formula	symmetry	system	method	average volume per atom [Å³ per atom]	experimental value
orthorhombic ReMo3S8	Imm2	+1.2% [100] uniaxial strain	PBE+D3(BJ)	17.3	-
Zr3SSe5	P3m1	-	rev-vdW-DF2	24.7	-
orthorhombic SiZrO4	Cmmm	P = 3 GPa	rigid-ion Morse (force field)	10.4	SiZrO4 (I41/amd) at ambient pressure: volume = 10.93 Å³/atom (diffraction)
trigonal Hg2CdTe3	P3m1	-	DFT-LDA	34.1	-
monoclinic ordered Sb2Te0.75Se2.25	Pm	+0.5% [010] uniaxial strain	PET-OMat-S+D3(BJ) (machine-learned potential)	27.9	-
m-HfO2	-	-	PET-OMat-S (machine-learned potential)	11.7	volume = 11.53 Å³/atom (diffraction)
tetragonal WZrO5	I4mm	P = 1.5 GPa	DFT (PBE)	19.4	-
hexagonal Ru6LuYC4	P6/mmm	under biaxial strain of +1.5% in the (0001) plane	r2SCAN meta-GGA	12.7	-